Computed values

Crystal	Space group	Theory	Cell volume per atom [Å³/atom]	measured
HfAu	P4/nmm, tetragonal	DFT-PBEsol	19	-
Pb6S2SeTe3	C2/m, monoclinic	PET-MAD-S 1.6 (machine-learned potential)	31	-
In3Ni2Sb	Fmm2, orthorhombic	DFT (r2SCAN)	19	-
AuWTa2	Ama2, orthorhombic	DFT (r2SCAN)	17	-
Cd2Zn2HgSTe4	C2, monoclinic	Stillinger-Weber (force field)	30	-
CuI2Cl	P21/m	DFT (LDA)	27	-
TiNbRuAl5	P4/mmm	DFT-PBEsol	15	-
Sn3ZnMg4	P4/mmm, tetragonal	DFT-PBEsol	22	-
Cd3ZnMgSTe4	Cc, monoclinic	DFT (r2SCAN)	31	-
Ti2Sc2Ge2N	I4/mmm, tetragonal	PET-MAD-S 1.6 (machine-learned potential)	16	-
GaCd2AgS4	I-42m, tetragonal	hybrid DFT (HSE06)	24	GaCd2AgS4 (Pmn21): volume 23.30 Å³/atom (293 K, diffraction)
La2ScTe2S2	I4/mmm	DFT (r2SCAN)	28	-